RuWN in P4/nmm
functional: DFT-PBE
volume: 11.6 Å³/atom

hexagonal close-packed Re, at 10 gigapascals
functional: DFT-r2SCAN
volume: 14.3 Å³/atom
measured: Re (P63/mmc) at ambient pressure: volume 14.71 Å³/atom (diffraction)

H-phase Ti2CS, (0001) biaxial strain, ε = +1%
functional: DFT-r2SCAN
volume: 12.6 Å³/atom
measured: unstrained Ti2CS (P63/mmc): volume 12.49 Å³/atom (diffraction)

K2PtBr4 in P4/mmm, -2% biaxial strain in the (001) plane
functional: LAK
volume: 32.7 Å³/atom

B2 AlPt in Pm-3m
functional: DFT-PBE
volume: 14.7 Å³/atom

AlB2-type YB2
functional: DFT-r2SCAN
volume: 12.1 Å³/atom
measured: volume 12.12 Å³/atom (diffraction)

PbAlGeH in P3m1
functional: revPBE
volume: 20.2 Å³/atom

NbC in P-6m2
functional: PBE+rVV10L
volume: 11.6 Å³/atom
measured: NbC (Fm-3m): volume 11.16 Å³/atom (diffraction)

KLiS in P4/nmm
functional: PET-OMat-S (machine-learned potential)
volume: 22.0 Å³/atom

Ga2SbP in P-4m2
functional: r2SCAN+D4
volume: 24.0 Å³/atom

ZnCd3S4 in P-43m
functional: DFT-PBEsol
volume: 23.3 Å³/atom

KMgAs in P4/nmm
functional: PET-MAD-S 1.6 (machine-learned potential)
volume: 26.8 Å³/atom

AuGa2 in Fm-3m
functional: revTPSS
volume: 18.8 Å³/atom
measured: volume 18.57 Å³/atom (diffraction)

ZnHg3Te4 in P-43m
functional: DFT-PBEsol
volume: 32.8 Å³/atom

alpha-quartz BeF2 in P3121
functional: DFT-PBE
volume: 12.1 Å³/atom
measured: volume 11.21 Å³/atom (100 K, diffraction)

fluorite CaF2
functional: DFT (LDA)
volume: 12.5 Å³/atom
measured: volume 13.50 Å³/atom (100 K, diffraction)

2H-SiC
functional: DFT (LDA)
volume: 10.1 Å³/atom
measured: volume 10.34 Å³/atom (diffraction)

zinc-blende GaAs in F-43m
functional: DFT-PBEsol
volume: 23.0 Å³/atom
measured: volume 22.59 Å³/atom (diffraction)

MgZn2SSe2 in I-4m2
functional: DFT-PBEsol
volume: 22.4 Å³/atom

RbNaBr2 in P4/mmm
functional: PBE+D4
volume: 36.0 Å³/atom

TiW3Al2C2 in P3m1
functional: PET-OMat-S (machine-learned potential)
volume: 13.5 Å³/atom

In2AlPAs2 in I-4m2
functional: DFT-PBEsol
volume: 25.4 Å³/atom

LiCuO2 in C2/m
functional: PBEsol+U
volume: 9.0 Å³/atom

white tin (Sn)
functional: PBE+D3(BJ)
volume: 27.2 Å³/atom
measured: volume 27.06 Å³/atom (298 K, diffraction)